Calculated properties

MoVSi3Ge [Cm], (100) plane strained biaxially by +1.5% | vdW-DF2 | V/N: 15.1 Å^3/atom
BaMgAg2Te2F2 [P4mm] | PBEsol | min. optical phonon freq. at Γ (imag. as negative): -157.5 cm-1
Al3Cr8B [P422] | PBEsol | min. optical phonon freq. at Γ (imag. as negative): 68.11 cm-1
NiB [Cmcm], shear strain of +6.75% between the [100] and [010] directions | r²SCAN | min. optical phonon freq. at Γ (imag. as negative): 207.0 cm-1
Ga2TeSSe [Cc] | PBEsol+D3(BJ) | formation energy from the elements: -0.48 eV atom⁻¹
CaAl2GaSi [I4mm], on the lattice of BaAl2GaSi | PBEsol | min. optical phonon freq. at Γ (imag. as negative): 89.76 cm-1
In2MgSeS2Te [P1] | PBEsol | incompressibility: 29 GPa
GaNb4Si [I422] | r²SCAN | formation energy from the elements: -0.48 eV atom⁻¹
GaCuAgIr [F-43m] | HSE06 | formation energy from the elements: -0.09 eV atom⁻¹
Mg2CdHgSe4 [I-4] | r²SCAN | reciprocal of the direction-averaged inverse hole effective mass: 0.386 m_0 | maximum zone-centre phonon frequency ω_max of the modelled cell: 290.1 cm-1 | formation energy referenced to the I-42d phases of MgHgSe2 and MgCdSe2: 0.399 meV atom⁻¹
D019 Co3Mo [P63/mmc] | r²SCAN | density of states N(E) averaged over approximately E_F ± 0.4 eV: 0.712 states/eV per atom | spin polarization P close to the Fermi level: 1.70 % | largest on-site spin moment: 0.817 Bohr magnetons
Ga2InN2As [Imm2], (001) plane strained biaxially by +1.5% | MACE-MPA-0 (machine-learned potential) (remark: doubtful: it relaxed to a cell whose proportions differ from the given one's by over 8%; without LO-TO splitting) | top zone-centre optical mode: 438 cm-1
MoZrS4 [Cm] | rVV10 | incompressibility: 50 GPa
CrPt5 [P-62m] | PBEsol (remark: not the ground state) | V/N: 14.7 Å^3/atom
rock-salt HfN [Fm-3m], under uniaxial strain of +0.8% in the [111] direction | HSE06 | V/N: 11.6 Å^3/atom; vs expt.: unstrained HfN (Fm-3m): volume 11.53 Å³/atom (diffraction)
V2Ti2CN [Pm] | PET-OMat-S (machine-learned potential) | G_Hill: 98.82 GPa | Hill Young's modulus E_H: 256.3 GPa | Poisson's ratio (Voigt–Reuss–Hill average): 0.297 | longitudinal sound speed in the polycrystalline material: 8.052 km s⁻¹ | transverse elastic wave velocity in the polycrystal: 4.329 km s⁻¹ | elastic Debye temperature θ_D: 633.2 K
Ti2Nb2CN [Pm] | r²SCAN | electron-phonon interaction constant lambda: 0.485 | mean free path of electrons at 300 K: 3.520 nm
Au2YSi2 [I4/mmm], fixed YFe2Si2 cell | r²SCAN (remark: without LO-TO splitting) | top zone-centre optical mode: 712 cm-1
GdSeF [P4/nmm] | SevenNet-l3i5+D3(BJ) (machine-learned potential) | incompressibility: 101 GPa
SrLaAuGa [F-43m], on the lattice of CaLaAuGa | r²SCAN | ⟨d_NN⟩: 3.214 Å | average nearest-neighbor distance at the 8-coordinate Sr site: 3.214 Å
CaO [P63/mmc], (0001) plane strained biaxially by +0.75% | r²SCAN | min. optical phonon freq. at Γ (imag. as negative): 179.4 cm-1 | average ε_∞: 3.586 | mean long-wavelength refractive index: 1.894 | birefringence Δn (n_e − n_o): 0.026; vs expt.: unstrained CaO (Fm-3m): refractive index 1.837 (single crystal, at 589 nm, 298 K); unstrained CaO (rocksalt, Fm-3m): electronic permittivity 3.33
TiAs2O6ClF [P3] | r2SCAN+rVV10 (remark: doubtful: it includes the strain energy of another functional's geometry) | formation energy from the elements: -1.93 eV atom⁻¹
Cd2Zn2STe2Se [Pm] | PBEsol | V/N: 27.1 Å^3/atom
wurtzite InSb [P63mc], (0001) plane strained biaxially by -4.5% | r²SCAN | V/N: 32.9 Å^3/atom; vs expt.: unstrained InSb (F-43m): volume 33.98 Å³/atom (diffraction)